First-principles data

Crystal, Symmetry, Case, observed, Theory, Remark, Result
CuSbTe2 (copper antimony ditelluride), R3m, -, -, PET-OMat-S (machine-learned potential), -, E_f 0.07 eV/atom
GeSiN2O, Cm, -2.4% biaxial strain in the (001) plane, -, GW (G0W0@PBEsol), -, computed bandgap energy 6.09 eV
InGa2Al3N6, Cm, -, -, GGA-PBEsol, -, computed bandgap energy 1.88 eV
BaSc2Si2O8, P-3c1, -, -, GGA-PBE, -, volume per atom 17.1 Å^3/atom
CaCd2, I4/mmm, -, -, PET-OMat-S (machine-learned potential), doubtful: it relaxed to a cell whose proportions differ from the given one's by over 8%, volume per atom 26.7 Å^3/atom
Ti2RhCu, P4/mmm, -, -, vdW-DF-C09, doubtful: it includes the strain energy of another functional's geometry, E_f -0.42 eV/atom
NbWTi2O8, Pm, +1.2% biaxial strain parallel to (100), -, GGA-PBE, -, electronic density of states near the Fermi level (within about 0.4 eV) 0.455 states/eV per atom
westerveldite (iron arsenide), -, +1.6% biaxial strain parallel to (001), unstrained FeAs (Pnma): volume 13.82 Å³/atom (diffraction), MACE-MPA-0 (machine-learned potential), -, volume per atom 13.5 Å^3/atom
Co3PtSi4, R3, -, -, GGA-PBE, doubtful: it includes the strain energy of another functional's geometry, E_f -0.51 eV/atom
ordered PtGe0.25Si0.75, Pm, -, -, PET-OMat-S (machine-learned potential), -, volume per atom 15.7 Å^3/atom
BaSrHfNbO6, F-43m, -, -, SevenNet-l3i5 (machine-learned potential), -, E_f -3.03 eV/atom
BaMnPSb, I4/mmm, -, -, revPBE, -, maximum site-projected spin moment 3.140 Bohr magnetons
CuPtNiGa, F-43m, -, -, GGA-PBE, -, unit-cell edge length a 5.954 Å; mass density 12.18 g/cc; mean nearest-neighbour (NN) spacing 2.578 Å
NaAg2SbS4, I-42m, -, -, GGA-PBEsol, -, computed bandgap energy 0.56 eV
CrPtS4, P2/m, +2% biaxial strain parallel to (100), -, rVV10, -, total magnetic moment per atom 0.41 μB/atom
ordered Hg0.5Zn0.5S, P3m1, pressure: 2 GPa, -, PET-OMat-S (machine-learned potential), -, volume per atom 22.7 Å^3/atom